Calculated properties

GeSn3O8 (No. 10) by GGA-PBEsol → bulk modulus 200 GPa
HfWO4, (010) slab, thickness ≈ 10 Å, indexed as {110} in the underlying tetragonal cell by WC → density of states within about 0.2 eV of the Fermi level 0.655 states/eV per atom
Cd2AsCl (P3m1) by PET-MAD-S 1.6 (machine-learned potential) (remark: without LO-TO splitting) → highest zone-center phonon frequency 222 cm-1
SnGe3Si2N8 (No. 6), neutral missing germanium atom (VGe) (site 2 of 3), cell size N_atoms = 28 by HSE (remark: doubtful: the moment doesn't fit the electron count, so bands are partly filled on this k-mesh) → calculated widest gap near the Fermi level 0.957 eV, calculated gap between filled and empty levels 0.000 eV, net spin moment of the cell 3 μB, largest spin moment on one atom 0.669 μB
MoSSe (No. 8), nanosheet, 1 monolayer by r²SCAN+D3(BJ) → mean electron effective mass 0.50 m_e
CaGeN2 (No. 122), substitutional boron impurity at the germanium site (BGe), 1 of 8 replaced by GGA-PBE (remark: doubtful: it includes the strain energy of another functional's geometry) → substitution energy 0.5 eV
CaMgTe2 (No. 156), (11-20) surface, 11.8 Å thick layer by GGA-PBEsol → electron affinity 2.9 eV
SnO2 (P3221), (0001) surface, 10.6 Å film by GGA-PBE → ionization energy 7.5 eV; vs measured: SnO2 (rutile, P42/mnm): ionisation energy = 8.5 eV
In2AlP2As (No. 156), (11-20) surface, 6.2 Å thick layer by RPBE → calculated smallest direct gap 0.754 eV
magnesium chloride (No. 51), nanosheet, 1 monolayer by rev-vdW-DF2 → ionization energy 7.7 eV
strontium chloride (No. 189) by GGA-PBEsol → mean electronic relative permittivity 3.390, long-wavelength refractive index (mean over directions) 1.841, birefringence (extraordinary less ordinary index) -0.019; vs measured: SrCl2 (Fm-3m): refractive index = 1.65 (at 589 nm); SrCl2 (fluorite, Fm-3m): electronic permittivity = 2.72 (low temperature)
Ge4Si3C (No. 160), (11-20) surface, 9.4 Å thick layer by DFT-LDA → work function 4.6 eV
W2TaMo (No. 40) by PET-OMat-S (machine-learned potential) → formation energy 0.1 eV/atom
HfSnTe3S (No. 6), neutral sulfur-on-tin antisite (SSn), supercell size: 24 atoms, reference: pure elements by DFT-LDA (remark: doubtful: it includes the strain energy of another functional's geometry) → formation energy 1.1 eV
TaNiSi2 (No. 31), (100) surface, 8.2 Å thick layer by rev-vdW-DF2 → work function 4.6 eV
cesium hexafluorobromate (No. 148), (11-20) surface, 4.0 Å thick layer by GGA-PBEsol → surface energy 0.1 J/m2
vacancy-ordered double perovskite rubidium hexachloropalladate (No. 225) by GLLB-SC → calculated smallest direct gap 2.406 eV
hafnium germanate (No. 119), (100) surface, 7.7 Å thick layer by HSE06@PBE → calculated band gap 4.5 eV
C54 titanium disilicide, (001) surface, 12.8 Å thick layer by PET-MAD-S 1.6 (machine-learned potential) → surface energy 1.9 J/m2
NiCuSe2S2 (P2/m), (110) surface, 8.7 Å film by GGA-PBEsol → density of states within about 0.2 eV of the Fermi level 0.585 states/eV per atom
CsRbCu2O4 (Amm2) by rSCAN → calculated band gap 1.2 eV
CdZn4Se5 (No. 119), (100) surface, 8.2 Å thick layer by MACE-MPA-0+D3(BJ) (machine-learned potential) → surface energy 0.5 J/m2
BaMoS4 (No. 88) by PET-OMat-S (machine-learned potential) → formation energy -1.0 eV/atom
IrAl, (110) slab, roughly 11 Å in thickness, outermost Al sites occupied by Pt by GGA-PBEsol → density of states within about 0.2 eV of the Fermi level 0.554 states/eV per atom
scandium tantalate (No. 7) by r²SCAN → formation energy -3.5 eV/atom
MnZn (No. 221), (110) surface, 6.2 Å thick layer by DFT-LDA → density of states within about 0.2 eV of the Fermi level 0.937 states/eV per atom, spin polarisation near the Fermi level -51.98 %, largest spin moment on one atom 3.162 μB
GaAlPAs (No. 25), neutral missing gallium atom (VGa), cell size N_atoms = 32 by r²SCAN (remark: doubtful: the moment doesn't fit the electron count, so bands are partly filled on this k-mesh) → net spin moment of the cell 1.889 μB, largest spin moment on one atom 0.205 μB
CuPt-ordered Ga2PAs (R3m), (11-20) surface, 7.8 Å film by PBE0@PBE → ionization energy 5.9 eV
GaBAl2N4 (No. 6) by PET-OMat-S (machine-learned potential) → formation energy -1.0 eV/atom
Sc3InN4 (No. 65), substitutional carbon impurity at the nitrogen site (CN) (next to 1 In and 5 Sc), with 25% carbon by vdW-DF-cx → calculated gap between filled and empty levels 0.000 eV
Cs2Na2SiO4 (No. 2) by GGA-PBEsol (remark: doubtful: it includes the strain energy of another functional's geometry) → formation energy -2.1 eV/atom
PbO, sheet by r²SCAN+rVV10 → electron affinity 1.8 eV